InMo3N5 (P-1) by r2SCAN -> theoretical E<sub>gap</sub> 0.00 eV
hexagonal cesium nickel sulfide CsNi<sub>3</sub>S<sub>4</sub> (P6/mmm), double counting: fixed, kelvin: 600 by PBEsol+DMFT at 600 K with a fixed double counting -> magnetic-ion contribution to the states at the poorer edge of the DMFT gap (0 if there is no gap or a wide band sets it) 0.00 %
monoclinic magnesium vanadium oxide MgV<sub>3</sub>O<sub>9</sub> (C2/c) by r2SCAN -> mass per unit volume 2.58 g cm⁻³, formation energy with respect to competing phases 131 meV per atom, cohesive energy per atom 5.57 eV per atom
triclinic aluminum titanium sulfide AlTiS<sub>3</sub> (P-1) by r2SCAN+rVV10 -> formation energy from the elements -1.38 eV per atom
tetragonal cobalt palladium arsenide CoPd<sub>7</sub>As<sub>2</sub> (I4/mmm), double counting: fixed, bands: r2scan, kelvin: 600 by r2SCAN+DMFT at 600 K with a fixed double counting -> magnetic-ion contribution to the states at the poorer edge of the DMFT gap (0 if there is no gap or a wide band sets it) 0.00 %
TiSbO2(CO3) (P21/m) by r2SCAN+U+rVV10 -> net magnetization 0.00 Bohr magnetons per atom
orthorhombic scandium oxide Sc<sub>2</sub>O<sub>3</sub> (Immm) by r2SCAN -> cell volume per atom 12.5 Å^3/atom; vs observed: Sc2O3 (Ia-3): volume 11.92 Å³/atom (diffraction)
Ba2MoSnAs4 (P21/m) by r2SCAN -> formation energy from the elements -0.68 eV per atom